DFT results

Formula & Symmetry & Method & Volume per atom [Å³/atom] & expt. \\
\hline
orthorhombic H16 N4 O12 P4 & Cmce & r2SCAN+rVV10 & 10 & volume 9.91 Å³/atom (diffraction) \\
hexagonal Sc1 Ta3 & P6$_3$/mmc & DFT (r2SCAN) & 20 & - \\